Calculations on 1T-NbTe2 (P-3m1) with DFT-LDA (remark: without LO-TO splitting) yield a highest phonon wavenumber at q = 0 (without LO–TO splitting) of 261 1/cm. Experimentally, NbTe2 (monoclinic distorted 1T, C2/m) has a highest zone-centre phonon of 254.1 cm⁻¹ (Raman spectroscopy).

Calculations on rhombohedral RuMn₃Se₈ (R3̄, #148) with PET-OMat-S (machine-learned potential) (remark: without LO-TO splitting) yield a highest phonon wavenumber at q = 0 (without LO–TO splitting) of 351 1/cm.

With MACE-MPA-0 (machine-learned potential), we obtain for KNa2AuO2 (Imm2) (remark: without LO-TO splitting) a highest phonon wavenumber at q = 0 (without LO–TO splitting) of 624 1/cm.

Calculations on ZB gallium monoarsenide ((110) biaxial strain, ε∥ = +1.5%, ε⊥ = 0) with bond-order (force field) (remark: without LO-TO splitting) yield a highest phonon wavenumber at q = 0 (without LO–TO splitting) of 296 1/cm. Experiment gives unstrained GaAs (F-43m) a highest zone-centre phonon of 267.5 cm⁻¹ (zone-centre TO phonon).

With PET-OMat-S (machine-learned potential), we obtain for Fe2PtPd9 (P4/mmm) (remark: without LO-TO splitting) a highest phonon wavenumber at q = 0 (without LO–TO splitting) of 211 1/cm.

Calculations on rhombohedral elemental bismuth ((0001) biaxial strain, ε∥ = -1.5%, ε⊥ = 0) with vdW-DF (remark: without LO-TO splitting) yield a highest phonon wavenumber at q = 0 (without LO–TO splitting) of 115 1/cm. Experiment gives unstrained Bi (rhombohedral, R-3m) a highest zone-centre phonon of 90 cm⁻¹ (single crystal, 300 K, Raman scattering).

Calculations on rhombohedral In₄GaN₃As₂ (R3m, #160) with PET-MAD-S 1.6 (machine-learned potential) (remark: without LO-TO splitting) yield a highest phonon wavenumber at q = 0 (without LO–TO splitting) of 619 1/cm.

Calculations on rhombohedral ordered Cd₀.₅Zn₀.₅Te (R3m, #160) (pressurized to 0.5 GPa) with PET-OMat-S (machine-learned potential) (remark: without LO-TO splitting) yield a highest phonon wavenumber at q = 0 (without LO–TO splitting) of 167 1/cm.